Computed values

- Eu4MnS5 (space group No. 79): DFT (PBE) cell volume per atom 24 Å³/atom
- Y5Ga3 (space group P63/mcm): DFT (PBE) cell volume per atom 26 Å³/atom [measured: Y5Ga3 (P4/ncc): volume 25.85 Å³/atom (diffraction)]
- VMn4P4 (space group No. 87): DFT (PBEsol) cell volume per atom 12 Å³/atom
- Co2AsP5 (space group No. 12): DFT (r2SCAN) cell volume per atom 15 Å³/atom
- K3Li3As2 (space group No. 166): DFT (r2SCAN) cell volume per atom 28 Å³/atom
- Ta4CoBe (space group P4/mcc): DFT (r2SCAN) cell volume per atom 15 Å³/atom
- NaVI3 (space group R-3): DFT (r2SCAN) cell volume per atom 34 Å³/atom
- Tl2Cd2ICl5 (space group No. 44): r²SCAN+rVV10 cell volume per atom 29 Å³/atom
- KPdO (space group No. 67): vdW-DF3-opt2 cell volume per atom 17 Å³/atom
- Cs2HgPb (space group No. 121): r²SCAN+rVV10 cell volume per atom 51 Å³/atom
- LuHfTaO6 (space group No. 2): hybrid DFT (HSE06) cell volume per atom 12 Å³/atom
- CsCl-type LaZn (space group No. 221): DFT (r2SCAN) cell volume per atom 26 Å³/atom [measured: volume 26.37 Å³/atom (diffraction)]
- PtGeTe (space group No. 198): DFT (r2SCAN) cell volume per atom 21 Å³/atom
- TaRu3Si (space group Cmcm): DFT (PBE) cell volume per atom 14 Å³/atom
- thallium(I) chloride (TlCl) (space group No. 194): DFT (r2SCAN) cell volume per atom 33 Å³/atom [measured: TlCl (Pm-3m): volume 29.68 Å³/atom (diffraction)]
- NaSnAs (space group No. 186): r²SCAN+rVV10 cell volume per atom 27 Å³/atom
- strontium hexafluorophosphate (Sr(PF6)2) (space group No. 115): r²SCAN+rVV10 cell volume per atom 14 Å³/atom
- chalcopyrite CaGeN2: DFT (r2SCAN) cell volume per atom 13 Å³/atom
- P2NH3I4 (space group No. 1): r²SCAN+D4 cell volume per atom 27 Å³/atom
- MnGeF6 (space group R-3): r²SCAN+rVV10 cell volume per atom 12 Å³/atom
- LuTa3B8 (space group No. 191): DFT (r2SCAN) cell volume per atom 9 Å³/atom
- PbB2O3F2 (space group C2/m): r²SCAN+rVV10 cell volume per atom 11 Å³/atom
- Ni11Ga9 (space group P4/m): DFT (r2SCAN) cell volume per atom 12 Å³/atom
- Cs2PtHg (space group No. 225): DFT (r2SCAN) cell volume per atom 37 Å³/atom
- LaY2GaO6 (space group No. 36): r²SCANh cell volume per atom 14 Å³/atom
- LiAsTeSe (space group Cm): DFT (r2SCAN) cell volume per atom 25 Å³/atom
- KLi2Gd2As3 (space group R-3m): DFT (r2SCAN) cell volume per atom 24 Å³/atom
- half-Heusler TiPtSn (space group F-43m): DFT (PBE) cell volume per atom 20 Å³/atom [measured: volume 19.48 Å³/atom (diffraction)]
- AgInTe2 (space group Fd-3m): DFT (r2SCAN) cell volume per atom 27 Å³/atom [measured: AgInTe2 (I-42d): volume 33.02 Å³/atom (diffraction)]
- Ti5Ni2Be11 (space group No. 166): DFT (r2SCAN) cell volume per atom 11 Å³/atom
- NaTlFe2O6 (space group P21/m): r²SCAN+U cell volume per atom 11 Å³/atom
- LiIrSn4 (space group No. 140): DFT (PBE) cell volume per atom 21 Å³/atom [measured: volume 20.21 Å³/atom (diffraction)]